First-principles data

[GGA-PBEsol] manganese distannide (MnSn2) [I4/mcm, No. 140], (110) biaxial strain, ε = +2.4%: average volume per atom = 19 Å^3/atom; vs experiment: unstrained MnSn2 (I4/mcm): volume = 20.13 Å³/atom (diffraction)
[r²SCAN] PtNiZr2 [Pmc2_1, No. 26]: average volume per atom = 18 Å^3/atom
[r²SCAN] cubic perovskite BiAlO3 [Pm-3m, No. 221]: average volume per atom = 11 Å^3/atom
[GGA-PBEsol] CdTiO3 [Pnma], -0.8% uniaxial strain along [001]: average volume per atom = 11 Å^3/atom; vs experiment: unstrained CdTiO3 (Pna21): volume = 11.03 Å³/atom (diffraction)